{"formula": "Sn6GaGe8C3", "sg": "Cm", "case": "close pair", "xc": "DFT (LDA)", "N(E) within ~0.4 eV of EF [states/eV per atom]": 0.130}
{"formula": "ZrTa3Nb4", "sg": "P4/mmm", "case": "V_Ta (q = 0) defect (site 2 of 3), 32 atoms per supercell", "xc": "HSE03", "N(E) within ~0.4 eV of EF [states/eV per atom]": 1.110}
{"formula": "Sr2AuZn4Sn3", "sg": "P-4m2", "case": "V_Zn (q = 0) defect (site 3 of 3), 30-atom host supercell, chemical potentials taken from the elemental phases", "xc": "DFT-r2SCAN", "E_form [eV]": 0.54}
{"formula": "ordered Hf0.5Zr0.5S0.5Se1.5", "sg": "P3m1", "case": "O_i (q = 0) defect, 48 atoms per supercell", "xc": "r2SCAN+D3(BJ)", "max. displacement of host atoms [angstrom]": 0.956}
{"formula": "Mn3Fe4", "sg": "R3", "case": "Ru_Fe defect (site 2 of 2), substituted fraction x = 1/20", "xc": "DFT-r2SCAN", "remark": "doubtful", "a-axis length [angstrom]": 11.09, "c-axis length [angstrom]": 2.547, "mean dopant-site bond length (CN = 8) [angstrom]": 2.573, "volume change per atom [%]": 15.30}
{"formula": "HfIr5Al4 (110) surface", "sg": "P4/mmm", "case": "slab thickness = 4.2 Å", "xc": "DFT-HSE06", "WF [eV]": 4.75}
{"formula": "Ag2CuAl2 (010) surface", "sg": "Imm2", "case": "slab thickness = 3.8 Å", "xc": "r2SCAN+SOC", "WF [eV]": 4.08}
{"formula": "YCuW2O8", "sg": "P-1", "lab value": "YCuW2O8 (P1): volume = 12.59 Å³/atom (diffraction)", "xc": "vdW-DF-cx", "atomic volume [Å³ per atom]": 12.8}
{"formula": "wurtzite-stannite CZGeS", "sg": "Pmn21", "case": "Ir_Ge defect, substituted fraction x = 1/4", "xc": "DFT-r2SCAN", "total magnetization of the cell [μB]": 0.937, "largest local magnetic moment (spin contribution) [μB]": 0.351}
{"formula": "Pd3S", "sg": "Cmcm", "case": "P_S defect, P doping level: 25%", "xc": "HSEsol", "N(E) within ~0.4 eV of EF [states/eV per atom]": 0.337}
{"formula": "Co3Pt2Ni4 (110) surface", "sg": "C2/m", "case": "slab thickness = 9.7 Å", "xc": "HISS", "WF [eV]": 4.33}
{"formula": "KRb2Ag3O6", "sg": "P2/m", "xc": "DFT-PBEsol", "bulk modulus B0 [GPa]": 49}
{"formula": "BaPt2Al2 (100) surface", "sg": "P4/nmm", "case": "slab thickness = 6.6 Å", "xc": "MS1", "WF [eV]": 3.35}
{"formula": "CdZn2STe2 (11-20) surface", "sg": "P3m1", "case": "slab thickness = 8.5 Å", "xc": "DFT (LDA)", "E_vac − E_VBM [eV]": 5.65}
{"formula": "Ti2Pd", "case": "slab cut parallel to the (101) plane, ~12 Å thick, outermost Ti replaced by Mg", "xc": "DFT-HSE06", "N(E) within ~0.2 eV of EF [states/eV per atom]": 0.612}
{"formula": "MgCd3Zn2O6", "sg": "Pm", "case": "Zn_Cd (q = 0) defect (site 2 of 3), 24-atom host supercell, chemical potentials taken from the elemental phases", "xc": "SevenNet-0 (machine-learned potential)", "E_form [eV]": -0.91}
{"formula": "LiBa2CuP2", "sg": "P-6m2", "case": "Zn substituting for Li, 1 in 4", "xc": "DFT-HSE06", "remark": "doubtful: a missing or small moment may come from starting with too little spin, or none", "computed HOMO-LUMO energy gap ΔEHL [eV]": 0.000, "total magnetization of the cell [μB]": 0.000, "largest local magnetic moment (spin contribution) [μB]": 0.000}
{"formula": "Ni2AgIn2", "case": "slab cut parallel to the (0001) plane, slab thickness of about 10 Å, indexed in the ordered cell, In atoms nearest the surface replaced with Al", "xc": "DFT-HSE06", "N(E) within ~0.2 eV of EF [states/eV per atom]": 0.414}
{"formula": "ordered W0.5Mo2.5Al", "sg": "P-4m2", "case": "Mn_W defect, substituted fraction x = 1/4", "xc": "DFT-PBEsol", "N(E) within ~0.4 eV of EF [states/eV per atom]": 0.470}
{"formula": "Ba2Nb2O7 (110) surface", "sg": "C2/m", "case": "slab thickness = 18.6 Å", "xc": "DFT-HSE06", "EA [eV]": 1.55}
{"formula": "MgTaPt2 (110) surface", "sg": "P4/mmm", "case": "slab thickness = 10.1 Å", "xc": "DFT-HSE06", "computed bandgap [eV]": 0.00}
{"formula": "Pt5PdCu4 (101) surface", "sg": "P4/mmm", "case": "slab thickness = 10.8 Å", "xc": "DFT-r2SCAN", "remark": "doubtful", "N(E) within ~0.2 eV of EF [states/eV per atom]": 1.077}
{"formula": "K2HgSnSe4 (100) surface", "sg": "I-42m", "case": "slab thickness = 12.0 Å", "xc": "DFT-HSE06", "average nearest-neighbor distance [angstrom]": 2.779, "geometric slab thickness excluding atomic radii [angstrom]": 10.99, "separation of the closest pair of atoms [angstrom]": 2.543}
{"formula": "V8Al", "sg": "I4/mmm", "case": "(110) surface, 18.9 Å film", "xc": "DFT-r2SCAN", "average nearest-neighbor distance [angstrom]": 2.521, "geometric slab thickness excluding atomic radii [angstrom]": 16.89, "separation of the closest pair of atoms [angstrom]": 2.446}